{"compound": "rock-salt thulium arsenide", "observed": "a = 5.711 Å (NaCl type)", "method": "BLYP", "lattice constant a [Å]": 5.828}
{"compound": "LaPt", "space_group": "Cmcm", "observed": "formation enthalpy -199 kJ/mol (298 K, high temperature calorimetry)", "method": "PET-OMat (a learned potential that was trained on PBE), at its own relaxed structure and not DFT's", "energy of formation [eV per atom]": -1.18}
{"compound": "CeIn3", "space_group": "Pm-3m", "observed": "a = 4.69 Å (single crystal, powder X-ray diffraction)", "method": "optB88-vdW", "lattice constant a [Å]": 4.713}
{"compound": "C14 TiMn2", "observed": "volume 13.27 Å³/atom (diffraction)", "method": "LDA", "volume [Å³ per atom]": 11.8}
{"compound": "sillenite-type Bi12TiO20", "system": "structure relaxed at the r²SCAN level", "method": "QSGW with the vertex", "calculated least direct gap [eV]": 4.80}
{"compound": "B2 ScRu", "space_group": "Pm-3m", "observed": "formation enthalpy -89 kJ/mol (give or take 0.023, by direct synthesis calorimetry)", "method": "rev-vdW-DF2", "energy of formation [eV per atom]": -0.55}
{"compound": "wurtzite magnesium telluride", "observed": "a = 4.53, c = 7.38 Å (wurtzite)", "method": "optB86b-vdW", "lattice constant a [Å]": 4.587, "lattice constant c [Å]": 7.446}
{"compound": "perovskite KMgF3", "space_group": "Pm-3m", "observed": "bulk modulus 75.1 GPa (adiabatic)", "method": "PET-OMAD, Reuss's bound at 300 K, on a structure that the potential relaxed and DFT didn't", "bulk modulus [GPa]": 66}
{"compound": "hexagonal vanadium disilicide", "observed": "volume 12.82 Å³/atom (diffraction)", "method": "HSE06", "volume [Å³ per atom]": 12.4}
{"compound": "SrHfO3", "space_group": "Pnma", "observed": "SrHfO3 (Pnma): band gap 6.1 eV (film, spectroscopic ellipsometry)", "method": "optB86b-vdW", "calculated band gap [eV]": 4.23}
{"compound": "In2BP3O12", "space_group": "P63/m", "system": "structure relaxed at the r²SCAN level", "method": "r2SCANh", "calculated least direct gap [eV]": 5.81}
{"compound": "chalcopyrite copper gallium disulfide", "space_group": "I-42d", "observed": "highest zone-centre phonon 372 cm⁻¹ (chalcopyrite, Raman spectroscopy)", "method": "PET-OMAD, harmonic, on a structure that the potential relaxed and DFT didn't", "remark": "without LO-TO splitting", "top optical phonon [cm⁻¹]": 351}